Computed values

According to LAK, the InCsO2 (11-20) surface (#194) (film 5.1 angstroms in thickness) has a computed band gap of 2.1 eV. According to rev-vdW-DF2, a sheet of Ge2SSe (P21/m) (4 layers) has an IP of 4.9 eV. In experiments on Ge2SSe (alloy, Pnma), the ionisation energy is 5.6 eV (XPS). At the SCAN level, the MoW2Si6 (001) surface (#21) (film 6.6 angstroms in thickness) (remark: doubtful: it includes the strain energy of another functional's geometry) shows a surface energy per unit area of 2.3 J/m². At the MACE-MPA-0 (machine-learned potential) level, a neutral Mn antisite on the Si site in MnCaSi (#129) (24-atom cell, μi = μi(pure element)) (remark: doubtful: it relaxed to a cell whose proportions differ from the given one's by over 8%) shows an E_f of 2.3 eV. According to GGA-PBEsol, CoAgSi2 (Pmc21) has an electronic DOS in a window of about ±0.4 eV centered on the Fermi energy of 0.383 states/eV per atom. At the GGA-PBEsol level, the W6C5 (110) surface (#12) (film 8.7 angstroms in thickness) shows an electronic DOS in a window of about ±0.2 eV centered on the Fermi energy of 0.371 states/eV per atom. According to GGA-PBE, ordered Mg0.75Zn0.25O (#221) (remark: doubtful: it includes the strain energy of another functional's geometry) has a ΔH_mix relative to MgO (Fm-3m) and ZnO (Fm-3m) of -4.770 meV/atom. According to GGA-PBE, an ultrathin sheet of ordered W0.5Mo0.5S2 has an IP of 5.8 eV. According to GGA-PBE, an ultrathin sheet of Bi2S2Se has a unit-cell edge length a of 4.089 Å, a mean nearest-neighbour (NN) spacing of 2.845 Å, a vertical distance between the top and bottom atoms of 6.747 Å and a S–neighbour distance averaged over the 3 closest atoms of 2.877 Å. At the GGA-PBEsol level, the α-quartz-type BeF2 (0001) surface (film 7.0 angstroms in thickness) shows an IP of 9.7 eV. At the GGA-PBEsol level, ordered YTa0.5Nb0.5O4 (#5) shows a ΔHf of -3.3 eV/atom. At the SevenNet-l3i5 (machine-learned potential) level, Al5GaSb5As (#6) shows a bulk elastic modulus of 48 GPa.